Calculated properties

NiPtRu2 (space group P3m1, trigonal) (-1.5% biaxial strain in the (0001) plane, other dimensions held) was studied in optB88-vdW (remark: doubtful: the k-mesh, or the interpolation on it, may be too coarse), where its near-Fermi-level density of states (DOS, window half-width ≈ 0.2 eV) equals 1.314 states/eV per atom.
AlBNAs (space group P3m1, trigonal) was studied in rev-vdW-DF2, where its near-Fermi-level density of states (DOS, window half-width ≈ 0.4 eV) equals 0.252 states/eV per atom.
Within SevenNet-l3i5 (machine-learned potential), ZrMg4SiO8 (space group C2/m, monoclinic) (remark: without LO-TO splitting) is found to have a highest Γ-point phonon frequency of 700 cm-1.
SiCO4 (space group Cc, monoclinic) was studied in PBE0@PBE, where its calculated bandgap energy equals 9.6 eV.
Within r²SCAN, In2AlSb3 (space group C222) is found to have a formation energy of -0.2 eV per atom.
Within MS2, a 2D form of TaWS4 (remark: doubtful: it includes the strain energy of another functional's geometry) is found to have a formation energy of -1.0 eV per atom.
Experiment gives unstrained PdSe2 (Pbca) a volume of 21.20 Å³/atom (diffraction). pyrite palladium diselenide (-3% uniaxial strain along [111]) was studied in PBEsol, where its V/N equals 19 A^3/atom.
A 2D form of ordered GaSe0.25S0.75 was studied in r²SCAN (remark: doubtful), where its directionally averaged hole effective mass (harmonic mean) equals 2.714 mₑ.
Ru6ZrGe3Si3 (space group P-6m2, hexagonal) was studied in PBE, where its calculated bandgap energy equals 0.0 eV.
PdPt3Mo2 (space group Pmm2, orthorhombic) (+2% biaxial strain in the (001) plane, other dimensions held) was studied in PBEsol, where its near-Fermi-level density of states (DOS, window half-width ≈ 0.2 eV) equals 0.648 states/eV per atom, its strain energy equals 23.63 meV atom⁻¹ and its mean in-plane stress σ_∥ (positive = tensile) equals 12.52 GPa.
FeCoHfSi2 (space group Pbcm) was studied in PBE, where its magnetic moment per atom equals 0.0 μB per atom.
Within LAK, ordered In0.75Al0.25N (space group P3m1, trigonal) is found to have a conduction-band effective mass of 0.11 mₑ.